Calculations on LuAg7O12 in Im-3 with SevenNet-l3i5 (machine-learned potential) yield a lowest optical phonon at the zone centre (negative if imaginary) of -83.41 cm⁻¹.
Calculations on FeIr2Ge in Fm-3m with vdW-DF2 yield a formation energy of 0.12 eV/atom.
With r2SCAN+rVV10, we obtain for NbMo2Se4Te2 in P3m1 a volume of 23.4 Å³/atom.
Calculations on Ag2GeS3 in Cc (biaxially strained by +3% in the (001) plane) with LDA yield a computed smallest direct gap of 0.331 eV. Experiment gives unstrained Ag2GeS3 (Cmc21) a smallest direct gap of 2.13 eV (powder, UV-vis diffuse reflectance).